Simulation summary

Al6WNb in #65 by HSE06 -> average DOS within approximately ±0.4 eV of the Fermi level 0.273 states/eV per atom
Ni2Co4Fe in #160, -1% biaxial strain in the (0001) plane by SevenNet-0 (machine-learned potential) -> elastic strain energy 2.729 meV atom⁻¹, half-trace of the in-plane stress tensor (compression negative) -4.400 GPa
CrMoRu2N4 in #187 by SevenNet-l3i5 (machine-learned potential) -> G_VRH 89.90 GPa, Young's modulus (Voigt–Reuss–Hill average) 250.8 GPa, elastic stiffness constant C11 557.6 GPa, elastic stiffness constant C12 360.4 GPa, elastic stiffness constant C13 284.7 GPa, elastic stiffness constant C33 607.4 GPa
Ti2ScN in R-3m by PBEsol -> compression modulus 123 GPa
MgBeGe2P4 in #82 by TM -> calculated smallest valence-to-conduction band gap at the same k-point 1.312 eV
Co2BaSi in #194, -3.6% biaxial strain in the (0001) plane by rMS-RPBEl -> calculated Eg 0.00 eV
Pb5SnSe5Te in #156 by HSE12s -> calculated Eg 0.62 eV
ordered Sn0.25Ge0.75Se0.75Te0.25 in #38, -1% biaxial strain in the (100) plane by r2SCAN -> median optical excitation energy 1.858 eV, elastic strain energy 1.675 meV atom⁻¹, half-trace of the in-plane stress tensor (compression negative) -0.970 GPa
ZnAl4As4Te in R3m by SG4 (remark: without LO-TO splitting) -> highest Γ-point phonon frequency 366 cm⁻¹
Ag3P11 in Cm, at 3 GPa by HSEsol -> calculated Eg 1.36 eV
Laves phase Bi2Rb by r2SCAN -> cell volume per atom 36.9 A^3/atom
Ti2W3Ta3 in #71 by r2SCAN -> d_max from Ti to its first coordination shell 3.337 Å
NiCdF6 in R-3 by r2SCAN -> heat of formation -2.00 eV/atom
TiLa2N2S2 in #139 by PET-OMAD-S (machine-learned potential) (remark: without LO-TO splitting) -> highest Γ-point phonon frequency 418 cm⁻¹
Zn2PN3 in #64 by PET-OMAD-S (machine-learned potential) -> cell volume per atom 10.0 A^3/atom
In2Al3AsBi4 in #160 by PBEsol -> elastic stiffness constant C44 17.88 GPa, VRH Poisson's ratio 0.301, longitudinal sound velocity vl (polycrystalline) 3.324 km/s, speed of sound (shear waves, polycrystal) 1.773 km/s, Debye temperature derived from elastic moduli 185.2 K
InCdPt10 in #65, -0.8% biaxial strain in the (001) plane by r2SCAN -> d_max from In to its first coordination shell 2.846 Å, out-of-plane strain normal to (001) 1.135 %
rhombohedral NbKO3, -4.5% biaxial strain in the (11-20) plane, other dimensions held by SCAN+rVV10 (remark: doubtful) -> hole eff. mass (directional harmonic avg.) 1.408 m₀
AgBaN in #15, +2.4% uniaxial strain along [010] by PBEsol -> elastic strain energy 2.215 meV atom⁻¹, longitudinal stress in uniaxial tension (+) or compression (−) 1.417 GPa
SbGaF6 in R-3 by PBEsol (remark: doubtful) -> electron effective mass 0.75 m₀
Al6NiIrCo4 in #99 by SevenNet-l3i5 (machine-learned potential) -> heat of formation -0.70 eV/atom
In3Sc4N7 in #107 by HSE06 -> cell volume per atom 11.9 A^3/atom
IrCdCsCl6 in #149 by PBEsol -> frequency of the lowest Γ-point optical mode (negative values denote imaginary frequencies) 41.96 cm⁻¹, direction-averaged optical dielectric constant 3.185, mean long-wavelength refractive index 1.784, Δn (ne − no) -0.206
BaSrPt2O6 in P3m1 by r2SCAN -> electron effective mass 2.50 m₀
UNaK2Cl6 in #225 by PBEsol -> heat of formation -1.76 eV/atom
Al3Sc2SiGe in #2, P-1 order with 100% unlike pairs by r²SCAN+D3(BJ) -> cell volume per atom 16.9 A^3/atom
Sr3Sb2O4Te2 in #166 by rVV10 -> hole eff. mass (directional harmonic avg.) 0.250 m₀
Ga2Mo2C in #194, +0.8% uniaxial strain along [0001] by r2SCAN -> calculated Eg 0.00 eV [measured: unstrained Ga2Mo2C (P63/mmc): band gap = 0 eV (metallic, no gap)]
MgPtGa in P63/mmc by SCAN+rVV10 -> heat of formation -0.85 eV/atom
SrIn2SnO6 in R-3, -0.5% biaxial strain in the (0001) plane by PBEsol -> elastic strain energy 0.803 meV atom⁻¹, half-trace of the in-plane stress tensor (compression negative) -1.435 GPa
Pb4ZnSeTe4 in Cm by r2SCAN -> G_VRH 12.57 GPa, Young's modulus (Voigt–Reuss–Hill average) 31.17 GPa, VRH Poisson's ratio 0.240, longitudinal sound velocity vl (polycrystalline) 2.254 km/s, speed of sound (shear waves, polycrystal) 1.318 km/s
PdCoPt2 in P4/mmm by EAM (force field) (remark: without LO-TO splitting) -> highest Γ-point phonon frequency 222 cm⁻¹